Calculations on Sc6CdTe2 (space group Pnma) with PBEsol yield a net moment of 0.00 μB per atom.
With r²SCAN, we obtain for PrMn2Ge2 (space group I4/mmm) a volume of 19.3 Å³ per atom.
Calculations on CsCo3O6 (space group C2/m) with r²SCAN yield a net moment of 0.00 μB per atom.
Calculations on Ti2Ga3Al (space group Cmmm) with anisotropic Eliashberg theory in r2SCAN yield a superconducting temperature by anisotropic Eliashberg theory in r2SCAN, with any correction for spin-orbit coupling of 0.0 K.
With r²SCAN, we obtain for the Pa3Ru7P4 (001) surface (space group C2/m) a surface energy of 1.70 J/m².
With r²SCAN, we obtain for the Cd2TeO5 (100) surface (space group C2/c) an ionization potential of 5.82 eV.
Calculations on the Ba2ZnS3 (012) surface (space group Pnma) with r²SCAN yield a surface energy of 0.47 J/m².
With Boltzmann equation in r2SCAN+rVV10, with Zn's mass set to 24.3, we obtain for ZnIn2SnP4 (space group I-42m) (temperature: 300, mass of: Zn, mass: 24.3) a mean lattice thermal conductivity at 300 K by the Boltzmann equation in r2SCAN, with one element's mass changed of 31.50 W/(m K), a lattice thermal conductivity in its best direction at 300 K by the Boltzmann equation in r2SCAN, with one element's mass changed of 31.89 W/(m K), a lattice thermal conductivity in its worst direction at 300 K by the Boltzmann equation in r2SCAN, with one element's mass changed of 30.71 W/(m K), a ratio of the best direction's lattice thermal conductivity to the worst's at 300 K by the Boltzmann equation in r2SCAN, with one element's mass changed of 1.04, a mean lattice thermal conductivity with one isotope of each element at 300 K by the Boltzmann equation in r2SCAN, with one element's mass changed of 33.34 W/(m K) and a mean width of the phonons, as a share of their frequency, at 300 K by the Boltzmann equation in r2SCAN, with one element's mass changed of 0.39 %.
With r2SCAN+U with the gap of HSE06, with independent particles, we obtain for ZnMnTi2O6 (space group R3) a film's extinction coefficient k at 248 nm of 0.39 and a film's refractive index n at 248 nm of 2.74.
With r2SCAN+rVV10, we obtain for Sc2GeTe (space group P63/mmc) (treated as non-magnetic) an energy of formation of -1.22 eV per atom.
Calculations on Li2CdTiO4 (space group I-42m) with r²SCAN yield a lattice thermal conductivity in its best direction at 300 K by the Boltzmann equation in r2SCAN of 8.07 W/(m K).
Calculations on Ca2NbN2 (space group P-3m1) with r2SCAN+rVV10 yield a shear modulus of 32 GPa and a Young's modulus of 87 GPa.
Calculations on Zr3Sn4Sb2 (space group C222) with r²SCAN yield a shear modulus of 65 GPa and a Young's modulus of 159 GPa.
Calculations on Na3ScBr6 (space group P-31c) with Boltzmann equation in r2SCAN yield a share of the lattice thermal conductivity that is tunnelling between modes at 300 K by the Boltzmann equation in r2SCAN of 31.00 %, a ratio of the best direction's lattice thermal conductivity to the worst's at 300 K by the Boltzmann equation in r2SCAN of 1.25, a lattice thermal conductivity in its worst direction at 300 K by the Boltzmann equation in r2SCAN of 0.46 W/(m K), a mean width of the phonons, as a share of their frequency, at 300 K by the Boltzmann equation in r2SCAN of 7.50 % and a mean lattice thermal conductivity in r2SCAN at 300 K of 0.50 W/(m K).
Calculations on MgAl2GeN4 (space group Pmn21) with r²SCAN yield a density of 3.89 g/cm³, an energy above competing phases of 5 meV/atom and a cohesive energy of 5.17 eV/atom.
With Meep, on r2SCAN with the gap of VASP's G₀W₀@r2SCAN, we obtain for Zn2VO4 (space group Imma) (gap: G0W0, wavelength: 193, period: 100, width: 30, height: 150) a wire-grid extinction ratio at 193 nm of 30.5 dB and a wire-grid transmittance at 193 nm of 28 %.
With r2SCAN+rVV10, we obtain for Cs7O2I3 (space group Cmmm) an electrons' distance to the next band at their edge of 0.15 eV, a holes' least distance to the next band, among the states near their edge of 0.01 eV, a hole mass in the lightest direction of 0.41 mₑ, a distance from the holes' edge to the other spin's of 0.00 eV and a holes' distance to the next band at their edge of 0.02 eV.
With r2SCAN+rVV10, we obtain for Mg3Hg2Se5 (space group I-4m2) an energy of formation of -0.95 eV per atom.
With AMSET without the carriers' screening of phonons (r2SCAN's bands fitted to HSE06's, without spin-orbit coupling), we obtain for Ag2Ga2TeS3 (space group C2) (temperature: 600, bands: hse06, carriers: holes, doping: 19) a Seebeck coefficient with 10¹⁹ holes per cm³ at 600 K by AMSET of 476 μV/K, a peak power factor with holes at 600 K by AMSET of 5.9 μW/(cm K²), a peak power factor with holes at 600 K by AMSET along the best axis of 7.3 μW/(cm K²), a ratio of the best axis's peak power factor with holes at 600 K by AMSET to the worst axis's at that doping of 1.3 and a peak figure of merit with holes at 600 K for an assumed lattice of 0.29.
With PBEsol, we obtain for Y3HgTe2 (space group Immm) a logarithmic mean energy of the phonons that couple of 9.4 meV and a product of λ and the phonons' mean square energy of 40 meV².
Calculations on K4MgI6 (space group Im-3m) with HSE06 yield a calculated band gap of 4.40 eV.
Calculations on Mg2VN3 (space group Cmc21) with derived from AMSET without the carriers' screening of phonons (r2SCAN's bands fitted to HSE06's, with spin-orbit coupling), and from the phonons' Boltzmann equation (r2SCAN+rVV10) yield a peak figure of merit with holes at 900 K for the lattice scaled from 300 K of 0.067.
Calculations on Zr2PtAl3 (space group R-3m) with r²SCAN yield a volume of 17.2 Å³ per atom.
With r²SCAN, we obtain for ScNiIrSi3 (space group I4/mmm) a bulk modulus of 169 GPa.
With r²SCAN, we obtain for the Sc4FeAl3 (211) surface (space group Im-3m) a work function of 3.25 eV.
Calculations on Y5Pb3 (space group P63/mcm) with r²SCAN yield a density of 7.52 g/cm³, an energy above competing phases of -73 meV/atom, a cohesive energy of 4.38 eV/atom and a states at Fermi level of 0.49 per eV per atom.
When CdZn3O4 (alloy, P63mc) is measured, the band gap is 2.46 eV (film, near-band-edge luminescence). Calculations on CdZn3O4 (space group P3m1) with r2SCANh yield a calculated band gap of 1.41 eV.
Calculations on Pd3AgBi (space group P21/m) (gap: HSE06) with an index that was given by hand (remark: with an index that was given by hand) yield a mask's difference in best focus between two pitches of 11.4 nm, a thickness for an optical density of 3 at 193 nm of 65 nm, a contrast of the mask's dense lines of 93.9 %, a film's refractive index n at 193 nm of 1.16 and a film's extinction coefficient k at 193 nm of 1.72.
Calculations on LiV4O10 (space group P21) with r2SCAN+U (remark: the magnetic order is undecided) yield a largest atomic moment of 0.52 μB, a magnetisation of 0.06 T and a lead of parallel spins over the best other order of 0.0 meV per magnetic atom.
With Boltzmann equation in r2SCAN, we obtain for BaNb8O14 (space group Pbam) a share of the lattice thermal conductivity that is tunnelling between modes at 300 K by the Boltzmann equation in r2SCAN of 6.85 %, a ratio of the lattice thermal conductivity in r2SCAN at 300 K in the best direction to that in the worst of 1.46, a lattice thermal conductivity in r2SCAN at 300 K in the worst direction of 5.38 W/(m K), a mean width of the phonons, as a share of their frequency, in r2SCAN at 300 K of 1.2 % and a mean lattice thermal conductivity at 300 K by the Boltzmann equation in r2SCAN of 6.52 W/(m K).
With r²SCAN, we obtain for Sc6Ni16Si7 G-phase (remark: the magnetic order is undecided) a largest atomic moment of 0.04 μB, a magnetisation of 0.03 T, a size of the spin polarisation at Fermi level of 3 % and a lead of parallel spins over the best other order of 3 meV per magnetic atom.
Calculations on the Ti4CuN2 (023) surface (space group Cmcm) with r²SCAN yield a work function of 3.68 eV.